Simulation summary

rhombohedral HgZrH6 (space group R-3m, rhombohedral)
functional: PBEsol
volume: 8.2 Å³ per atom

rhombohedral Li8VO6 (space group R-3, rhombohedral)
functional: PBEsol
volume: 8.1 Å³ per atom

orthorhombic tridymite (SiO2) (space group C2221)
functional: rigid-ion Morse (force field)
volume: 15.2 Å³ per atom
experiment: volume = 15.08 Å³/atom (diffraction)

trigonal Sr2CaO3 (space group P-3m1, trigonal), +1.2% isotropic strain within the (0001) plane
functional: revPBE+D3
volume: 16.4 Å³ per atom

hexagonal Ba3BPO7 (space group P63mc, hexagonal), [0001] axis strained uniaxially by -0.75%
functional: PBE
volume: 16.5 Å³ per atom

orthorhombic ordered Mo0.25W0.75S2 (space group Imm2, orthorhombic), -2% isotropic strain within the (010) plane
functional: r²SCAN+rVV10
volume: 17.5 Å³ per atom

orthorhombic AgCu2Sn (space group Pmm2, orthorhombic)
functional: r2SCAN
volume: 15.7 Å³ per atom

H12CuSnN2O6 (space group P-1), -3% biaxial strain in the (100) plane
functional: PET-OMat-S+D3(BJ) (machine-learned potential)
volume: 7.3 Å³ per atom
experiment: unstrained H12CuSnN2O6 (P-1): volume = 7.88 Å³/atom (diffraction)